Compound, Symmetry, System, measured, Theory, Remark, Result
monteponite (cadmium(II) oxide), -, "neutral Cd vacancy (V(Cd)), supercell of 32 atoms", -, DFT (PBEsol), -, calculated ε(lowest unoccupied) − ε(highest occupied) 0.000 eV
Al4SbAs3, P-43m, "neutral Al on the As site (Al(As)), supercell of 32 atoms", -, r2SCAN meta-GGA, -, calculated ε(lowest unoccupied) − ε(highest occupied) 0.159 eV
Ga3Al2P5, Cm, "neutral Ga-on-Al antisite (site 1 of 2), 30-atom cell", -, HSE06@PBE, -, calculated ε(lowest unoccupied) − ε(highest occupied) 2.218 eV
Al2NP, R3m, "S substituting for P, 25% S", -, DFT-LDA, -, calculated ε(lowest unoccupied) − ε(highest occupied) 0.000 eV
InAlGa10P10As2, P1, "neutral P vacancy (V(P)) (site 6 of 10), supercell of 24 atoms", -, DFT (PBEsol), -, calculated ε(lowest unoccupied) − ε(highest occupied) 0.000 eV
HgKAs, P6_3/mmc, -, -, HSE03, -, calculated ε(lowest unoccupied) − ε(highest occupied) 0.000 eV
HCaOCl, P63mc, "P substituting for O, 25% P", -, HSE06+D3(BJ), -, calculated ε(lowest unoccupied) − ε(highest occupied) 0.000 eV
SnSi4Ge5, Imm2, "neutral Sn on the Si site (Sn(Si)) (site 1 of 4), supercell of 30 atoms", -, DFT (PBEsol), -, calculated ε(lowest unoccupied) − ε(highest occupied) 0.000 eV
WMoO6, P4mm, -, -, DFT-LDA, -, calculated ε(lowest unoccupied) − ε(highest occupied) 0.156 eV
copper metavanadate, P-1, -, "ordered moment 0.7 μB (triclinic, for Cu, 0 K, powder neutron diffraction with NMR extrapolation)", HSE06 hybrid DFT, -, calculated ε(lowest unoccupied) − ε(highest occupied) 3.305 eV; maximum local spin moment 0.743 μB
Ga2InAs2Sb, Imm2, "(001) biaxial strain ε∥ = -1%, ordered-cell indexing", -, DFT (PBEsol), -, calculated ε(lowest unoccupied) − ε(highest occupied) 0.000 eV
Cd3S2Se, P3m1, "neutral Cd self-interstitial (Cd(i)), supercell of 36 atoms", -, HSE06 hybrid DFT, doubtful, calculated ε(lowest unoccupied) − ε(highest occupied) 0.501 eV
selenium, P3_121, "substitutional As (As(Se)), on 1 of 27 sublattice sites", -, PBEsol+D3(BJ), -, calculated ε(lowest unoccupied) − ε(highest occupied) 0.000 eV
rock-salt lithium chloride, -, "Pt substituting for Li (Pt(Li)), on 1 of 16 sublattice sites", -, HSE06@PBE, -, calculated ε(lowest unoccupied) − ε(highest occupied) 2.306 eV; net magnetic moment of the simulation cell (spin only) 1 μB; maximum local spin moment 0.668 μB
AlInAs2, R3m, "Sn substituting for Al (Sn(Al)) (site 2 of 2), on 1 of 8 sublattice sites", -, DFT (PBE), -, calculated ε(lowest unoccupied) − ε(highest occupied) 0.000 eV
Pb2SnSe3, P-3m1, -, -, DFT (PBEsol), -, calculated ε(lowest unoccupied) − ε(highest occupied) 0.000 eV